Simulation summary

formula  symmetry  experimental value  theory  volume [Å³/atom]
tetragonal IrW  P4/mmm  IrW (Pmma): volume 14.78 Å³/atom (diffraction)  GGA-PBEsol  15
cubic PdCo$_{3}$V$_{12}$  Fm$\bar{3}$  -  r2SCAN meta-GGA  13
monoclinic InLaCa$_{2}$SeS$_{3}$  Pm  -  MS1  27
trigonal Ru$_{9}$Zr$_{2}$HfC$_{3}$  P$\bar{3}$m1  -  r2SCAN meta-GGA  13
monoclinic Al$_{3}$NiRh$_{2}$  P2/m  -  GGA-PBEsol  13
orthorhombic CdSrBaAs$_{2}$  Cmc2$_{1}$  -  r²SCAN+D4  30
monoclinic Sr$_{2}$TeSeV$_{4}$O$_{16}$  C2/m  -  PET-OMat-S (machine-learned potential)  16
monoclinic Co$_{2}$Ir$_{3}$NiW$_{2}$  Pm  -  MACE-MPA-0 (machine-learned potential)  13
tetragonal NiPtCu$_{5}$W  I4mm  -  GGA-PBEsol  12
monoclinic K$_{4}$HClBr$_{2}$  P2/m  -  GGA-PBEsol  31
trigonal Sn$_{3}$SeTe$_{2}$  P$\bar{3}$m1  -  GGA-PBEsol  29
orthorhombic Zn$_{2}$IrMg  Fmmm  -  GGA-PBEsol  14
tetragonal SnPtMg$_{2}$  P4/mmm  -  MACE-MPA-0 (machine-learned potential)  20
orthorhombic CuNaF$_{3}$  Pnma  -  r²SCAN+D4  12
monoclinic CdNaRbO$_{2}$  C2/c  -  SevenNet-0 (machine-learned potential)  19
triclinic Ni$_{4}$PtCo$_{5}$Fe$_{2}$  P$\bar{1}$  -  EAM (force field)  11
tetragonal CdAs$_{2}$  I4$_{1}$22  -  PET-OMat-S (machine-learned potential)  27
tetragonal ZnCo$_{2}$Sc$_{3}$  P4/mmm  -  GGA-PBEsol  16
monoclinic Pt$_{4}$Se$_{6}$TeS  Cm  -  r²SCAN+D3(BJ)  21
monoclinic Al$_{4}$InAs$_{4}$Sb  Cm  -  LAK  26
rhombohedral InRh$_{2}$Ba  R$\bar{3}$m  -  PET-OMAD-S (machine-learned potential)  25
BaCuSi  P4/nmm  -  PET-OMAD-S (machine-learned potential)  28
MnP-type RhSb  -  volume 18.26 Å³/atom (diffraction)  PET-OMAD-S (machine-learned potential)  18
Zr2WCr3  R-3m  -  TM  16
orthorhombic Cu$_{4}$La$_{2}$AsP$_{3}$  Amm2  -  r2SCAN meta-GGA  17
hcp Cu  P6$_{3}$/mmc  Cu (Fm-3m): volume 11.60 Å³/atom (diffraction)  r2SCAN meta-GGA  11
orthorhombic U$_{4}$B$_{3}$C$_{5}$  Pmm2  -  SevenNet-0 (machine-learned potential)  12
tetragonal Zn$_{3}$Cd$_{2}$Se$_{5}$  I$\bar{4}$m2  -  HSE06 hybrid DFT  25
tetragonal PdRh$_{2}$Ru  P4/mmm  -  MACE-MPA-0 (machine-learned potential)  14
monoclinic Pb$_{2}$Pd$_{4}$YMg  C2/m  -  GGA-PBEsol  19
Hf2ZrSiC4  P3m1  -  GGA-PBEsol  14
rhombohedral HfMg$_{2}$GeO$_{6}$  R3  -  SevenNet-0 (machine-learned potential)  11